DFT results

crystal; symmetry; theory; V/N [Å³ per atom]; expt.
AlSrF₅; Pnma, No. 62; r²SCAN; 14.6; AlSrF5 (P21/c): volume 12.76 Å³/atom (295 K, diffraction)
Tl₂TeBr₆; P4/mnc, No. 128; r2SCAN+rVV10; 32.4; volume 33.10 Å³/atom (diffraction)
cubic elpasolite LuNaRb₂F₆; -; r²SCAN; 16.8; -
Be₃CuNa₂P₃; Cmcm, No. 63; r2SCAN+rVV10; 16.3; -
NaBeAlF6; F-43m; r²SCAN; 10.0; -
PtNaKH₄; Pmmm, No. 47; HSE06; 15.5; -
Zr₄EuS₅; R-3m, No. 166; r²SCAN; 19.2; -
GaSmSb₂; C222₁, No. 20; r²SCAN; 26.2; volume 25.77 Å³/atom (295 K, diffraction)